Task: estimate the r²SCAN+rVV10 result for tetragonal lanthanum disulfide (P4/nmm) (treated as non-magnetic).
Answer: atomic volume 22.5 Å³ per atom
Measurements on LaS2 (Pnma) find a volume of 22.93 Å³/atom (diffraction).

Task: estimate the r²SCAN+rVV10 result for monoclinic Si$_2$Sb$_2$Te (P2/c).
Answer: atomic volume 27.6 Å³ per atom

Q: What does r²SCAN+rVV10 give for CsYSn4S10 (P-1)?
A: The atomic volume is 27.3 Å³ per atom.

Task: estimate the r²SCAN+rVV10 result for monoclinic WBi (P2/m).
Answer: atomic volume 24.8 Å³ per atom